At the rev-vdW-DF2 level, AsSeCl in No. 156 (remark: doubtful) shows a lattice thermal conductivity parallel to c (300 K) of 1.252 W/(m K).
At the rev-vdW-DF2 level, 2H-SnS2 in No. 164 (at 4.5 GPa) (remark: doubtful: two programs disagree under rev-vdW-DF2) shows a lattice thermal conductivity parallel to c (300 K) of 4.516 W/(m K). As measured, SnS2 (P-3m1) has a thermal conductivity of 3.45 W/(m K) (nanostructure, 16 nm, in the basal plane, 295 K, microfabricated thermoelectric measurement platform).